K2TaCl6 (Fm-3m): calculated and measured properties

Lattice constant a: calculated: LDA 9.5 Å; r2SCAN 9.87 Å; PBEsol 9.765 Å | experiment: 9.978 Å (single crystal, 298 K, single-crystal X-ray diffraction)
Formation energy: calculated: r2SCAN+rVV10 -1.952 eV/atom; SevenNet-l3i5 (machine-learned potential) -1.666 eV/atom; r2SCAN -1.844 eV/atom; PBEsol -1.665 eV/atom; MACE-MPA-0 (machine-learned potential) -1.753 eV/atom; PBE -1.652 eV/atom; LDA -1.803 eV/atom | experiment: -1684 kJ/mol, or -1.939 eV/atom (formation enthalpy, powder, 298.15 K, National Bureau of Standards evaluation of thermochemical measurements)
Volume: calculated: MACE-MPA-0 (machine-learned potential) 29.05 Å³/atom; SevenNet-l3i5 (machine-learned potential) 29.53 Å³/atom; LDA 23.8 Å³/atom; PET-OMat-S (machine-learned potential) 28.75 Å³/atom; PBE 26.98 Å³/atom; PBEsol 25.72 Å³/atom; PET-OMAD-S (machine-learned potential) 26.03 Å³/atom; r2SCAN 26.71 Å³/atom; PET-MAD-S 1.6 (machine-learned potential) 26.93 Å³/atom; r2SCAN+rVV10 26.14 Å³/atom | experiment: 27.72 Å³/atom (293 K, diffraction)